Calculated properties

1. monoclinic BBaNaO3 (space group C2/m): r2SCAN theoretical E_gap 4.47 eV
2. tetragonal NaNb6Se8 (112) surface (space group I-42m): r2SCAN (remark: perhaps lowered by a distortion) surface energy σ 0.36 J/m2
3. monoclinic MgO9Zr4 (space group C2/m): HSE06 theoretical min. direct gap 5.37 eV
4. rock-salt MnO (space group Fm-3m): r2SCAN+U maximum atomic magnetic moment μ_max 4.25 μB, net magnetization 0.00 T, energy gain of the FM state over the most stable alternative spin configuration -71 meV per magnetic atom [lab value: ordered moment 4.79 μB (for Mn)]
5. Cs2PdH6 (space group Fm-3m): r2SCAN D_calc 3.45 g cm⁻³, energy relative to competing phases -15 meV per atom, cohesive energy E_c 2.45 eV per atom
6. orthorhombic Cs2Mg3Te4 (space group Ibam): r2SCAN+rVV10 ΔE_f -1.23 eV per atom
7. orthorhombic As2NbNi (space group Pnma): r2SCAN V/N 15.4 Å³ per atom [lab value: volume 15.42 Å³/atom (diffraction)]
8. BaAg2SiS4 (space group I-42m), (001) surface: r2SCAN (remark: may be polar) surface energy σ 0.75 J/m2
9. monoclinic BLiO3Zn (space group Cc): r2SCAN V/N 9.8 Å³ per atom
10. orthorhombic BaSi2 (space group Pnma): the RPA on formation and cohesion (on r2SCAN's orbitals) RPA formation energy -0.41 eV per atom, E_coh (RPA) 3.98 eV per atom [lab value: formation enthalpy -140 kJ/mol (powder, Knudsen effusion vapour pressures)]
11. monoclinic Al7Ca2 (space group C2/m): r2SCAN modulus of rigidity 33 GPa, tensile modulus 83 GPa
12. Co3CdN (space group Pm-3m), (111) surface: r2SCAN surface energy σ 1.54 J/m2